compound & symmetry & system & functional & remark & result & expt. \\
\hline
Co3Ta & Pmmn & - & PBEsol & - & softest optical mode frequency at q = 0 (negative if unstable) 106.6 cm⁻¹ & - \\
SnBi2PbO6 & R3 & - & LDA & doubtful: the cell is unstable against strain in DFT & shear modulus (VRH average) 14.06 GPa; Young's modulus (Voigt–Reuss–Hill average) 40.14 GPa; C11 159.8 GPa; C12 142.2 GPa; C13 72.90 GPa; C33 75.44 GPa & - \\
SnSrNa2Br6 & R3 & cell parameters taken from Na2CaSnBr6 & r2SCAN+SOC & - & calculated VBM–CBM gap 3.6 eV & - \\
α-quartz germanium dioxide & P3121 & - & PBEsol & - & softest optical mode frequency at q = 0 (negative if unstable) 114.1 cm⁻¹ & - \\
SnLa2BaO6 & R3 & +3% axial strain along [0001] at fixed cross-section & PBEsol & - & total energy per atom referenced to zero strain 4.553 meV atom⁻¹; axial stress under uniaxial loading (tensile positive) 2.908 GPa & - \\
Cu3PdNi2P6 & R-3 & - & LDA & - & electronic DOS in a window of about ±0.4 eV centered on the Fermi energy 0.380 states/eV per atom & - \\
D022 tantalum trialuminide & I4/mmm & - & vdW-DF3-opt2 & - & volume per atom 16 Å³/atom & volume = 15.75 Å³/atom (293 K, diffraction) \\
cubic perovskite TlMgF3 & - & under 8 GPa & PBEsol & - & softest optical mode frequency at q = 0 (negative if unstable) 118.8 cm⁻¹; average electronic part of the relative permittivity 3.429; static refractive index n(0) averaged over directions 1.852; optical birefringence (extraordinary minus ordinary) 0.000 & - \\
TaHf3N4 & Pmm2 & uniaxial strain ∥ [100]: +2.25% & TASK & - & electronic DOS in a window of about ±0.2 eV centered on the Fermi energy 0.285 states/eV per atom & - \\
AlLa3O & P4/mmm & - & r2SCAN & - & electronic DOS in a window of about ±0.2 eV centered on the Fermi energy 0.880 states/eV per atom; direction-averaged Drude plasma frequency 4.071 eV; ħω_p,ab 4.365 eV; intraband plasma frequency ωp (E ∥ c) 3.407 eV; orientation-averaged ρλ product 14.23 10⁻¹⁶ Ω m²; bulk resistivity × MFP, basal plane 12.50 10⁻¹⁶ Ω m² & - \\
Ga2O3 & C2/m & - & r2SCAN & - & volume per atom 11 Å³/atom & - \\
Zn4MgS3Se2 & R3m & uniaxial strain ∥ [1-100]: +2.4% & GW (G0W0@r2SCAN) & - & calculated VBM–CBM gap 2.9 eV & - \\